Compound, Symmetry, System, Method, Result, measured
PdO₂ (palladium(IV) oxide), #60, -, r²SCAN+U, E_form -0.53 eV atom⁻¹, -
Cu₂Eu₃Se₄, #164, -, r2SCAN meta-GGA, volume 24.3 Å^3/atom, -
FeMoO₅Rb, #4, -, r2SCAN meta-GGA, E_form -2.01 eV atom⁻¹, -
Fe₂SiO₄ (iron(II) orthosilicate), #12, -, r2SCAN meta-GGA, elastic shear modulus 80.2 GPa; Young's modulus 207 GPa, "Fe2SiO4 (Pnma): shear modulus 51 GPa (300 K, isotropic average), Young's modulus 141 GPa (296 K, from the bulk modulus and Poisson's ratio measured by Chung)"
Bi₂WO₆ (bismuth tungsten oxide), #29, -, G0W0 with spin-orbit coupling, computed E_gap 3.75 eV, -
HfNi4As4, P4/m, -, r²SCAN+rVV10, E_form -0.41 eV atom⁻¹, -
Bi₂CoPb₂Pd₅Se₄, #1, "double counting: fixed, bands: pbesol, kelvin: 600", "PBEsol+DMFT at 600 K with a fixed double counting, paramagnetic", energy gap from paramagnetic DMFT 0.0 eV; DFT+DMFT mass enhancement factor 1.64; Sommerfeld coefficient γ per formula unit from DMFT 21.6 mJ/(mol K²); largest persistent on-site moment along one axis in the paramagnetic DMFT solution 0.80 μB; largest equal-time local moment along one axis in DMFT 1.54 μB, -
CrLaS₃, #62, -, r2SCAN meta-GGA, current spin polarization along the optimal direction 0.00 %; maximum altermagnetic spin splitting 0.00 eV; average altermagnetic (AM) splitting of opposite-spin bands 0.000 eV; altermagnetic (AM) stabilisation energy ΔE = min(E_non-AM) − min(E_AM) 0.0 meV per magnetic atom, -
Al₂Cs₂₆P₆Te₇, #147, -, SCAN, net magnetic moment μ 0.00 μB/atom, -
Mn₃P₄RuTi, #11, -, r²SCAN+rVV10, mass density 5.74 g/cc; formation energy with respect to competing phases 66 meV/atom; cohesive energy E_c 4.75 eV atom⁻¹; density of states at the Fermi level 0.45 per eV per atom, -
As₄Hg₉O₁₆, #161, -, r²SCAN+rVV10, elastic shear modulus 21 GPa; Young's modulus 57 GPa, -
Al₅Cu₄O₁₀Pd, #12, -, r2SCAN meta-GGA, volume 10.0 Å^3/atom, -